compound & space group & system & method & remark & result & experiment \\
\hline
ScBi2SbSe6 & Cm & sheet, 2 layers & r2SCAN+D3(BJ) & - & calculated min. direct gap 1.092 eV & - \\
Ga1 In1 Te2 & No. 164 & isolated sheet, 1 ML & HISS & - & calculated min. direct gap 2.444 eV & - \\
As1 Cu1 Ga2 Se2(010) slab & No. 36 & d$_{slab}$ = 6.8 Å & SOGGA & - & calculated min. direct gap 1.026 eV & - \\
monoclinic lutetia(100) slab & No. 12 & d$_{slab}$ = 4.5 Å & HISS & - & calculated min. direct gap 4.775 eV & bulk Lu2O3 (Ia-3): band gap = 5.5 eV \\
F4 Tl2 Zn1(001) slab & No. 139 & d$_{slab}$ = 13.8 Å & DFT (r2SCAN) & - & calculated min. direct gap 4.230 eV & - \\
In1 Sb5 Se4 Te5 & No. 8 & isolated sheet, 1 ML & HSE06+D3 & - & calculated min. direct gap 1.088 eV & - \\
KSnBr3 & Cmcm & (100) surface, 8.6 Å film & DFT (r2SCAN) & - & calculated min. direct gap 2.520 eV & - \\
Sb1 Sc1 Se3 & No. 11 & - & HSE06+D3 & - & calculated min. direct gap 1.513 eV & - \\
S5 Te1 Zn6(100) slab & No. 5 & d$_{slab}$ = 17.4 Å & r2SCAN+D3(BJ)-ATM & - & calculated min. direct gap 2.354 eV & - \\
GeAs2 & Pbam & - & HSE06+D3(BJ) & - & calculated min. direct gap 1.290 eV; hole eff. mass (directional harmonic avg.) 0.411 m0 & band gap = 1.06 eV \\
indium dibromide (InBr$_{2}$) & No. 52 & (001) face, d$_{slab}$ = 5.2 Å & DFT (PBEsol) & - & calculated min. direct gap 2.597 eV & - \\
Ni1 O8 Pt3 & No. 166 & isolated sheet, 1 ML & DFT (PBEsol) & - & calculated min. direct gap 0.926 eV & - \\
Ag2HgGeSeTe3 & Cm & (010) surface, 4.4 Å film & hybrid DFT (HSE06) & - & calculated min. direct gap 2.310 eV & - \\
Sb2 Sc1 Y1 & - & (001) slab, ~8 Å thick ({110} of the parent cubic lattice), outermost Sb replaced by As & HSEsol & - & calculated min. direct gap 0.915 eV & - \\
Al1 Lu1 Mg1 O4(11-20) slab & No. 160 & d$_{slab}$ = 6.7 Å & hybrid DFT (HSE06) & - & calculated min. direct gap 4.899 eV & - \\
AgPbAsS3 & P21/c & - & SCAN & - & calculated min. direct gap 1.514 eV & - \\
I1 La1 Pt1 & No. 164 & isolated sheet, 1 ML & rVV10 & - & calculated min. direct gap 1.349 eV & - \\
Si2GeSn & Fmm2 & - & HISS & - & calculated min. direct gap 0.937 eV & - \\
S2 Sn1 Sr1(010) slab & No. 11 & d$_{slab}$ = 6.2 Å & GW (G0W0 from r2SCAN) & - & calculated min. direct gap 2.271 eV & - \\
CdZn2STe2 & P3m1 & (11-20) surface, 4.2 Å film & hybrid DFT (HSE06) & - & calculated min. direct gap 3.141 eV & - \\
Cl6 Cs1 Li1 Te1(11-20) slab & No. 149 & d$_{slab}$ = 9.9 Å & WC & - & calculated min. direct gap 1.284 eV & - \\
3R-tungsten disulphide & - & - & GW (G0W0 from r2SCAN) & - & calculated min. direct gap 2.432 eV & smallest direct gap = 2.06 eV (3R, 77 K, A exciton transition energy, exciton binding not added) \\
wolframite-type GaTaO4 & P2/c & (010) surface, 11.2 Å film & HISS+SOC & - & calculated min. direct gap 5.740 eV & - \\
Br1 I4 Na5(100) slab & No. 139 & d$_{slab}$ = 9.0 Å & optPBE-vdW & - & calculated min. direct gap 2.993 eV & - \\
Hg1 S3 Sn2(100) slab & No. 139 & d$_{slab}$ = 3.9 Å & MVS & - & calculated min. direct gap 2.215 eV & - \\
Ag2 B1 Ga1 O4 & No. 82 & - & hybrid DFT (HSE06) & - & calculated min. direct gap 2.454 eV & - \\
P4 Sn3(11-20) slab & No. 166 & d$_{slab}$ = 10.2 Å & HISS & doubtful & calculated min. direct gap 0.260 eV & - \\
CsPdBr3 & C2/c & (110) surface, 12.7 Å film & hybrid DFT (HSE06) & - & calculated min. direct gap 2.419 eV & - \\
Hg1 S3 Zn2 & No. 156 & - & hybrid DFT (HSE06) & - & calculated min. direct gap 1.710 eV & - \\
Ag2 Ge1 Hg1 S3 Se1(010) slab & No. 8 & d$_{slab}$ = 7.9 Å & HISS+SOC & - & calculated min. direct gap 2.909 eV & - \\
Cd2 S2 Te1 Zn1 & No. 8 & - & HISS+SOC & - & calculated min. direct gap 1.736 eV & - \\
SrS3 & - & (100) film, about 13 Å thick & sX-LDA & - & calculated min. direct gap 1.906 eV & - \\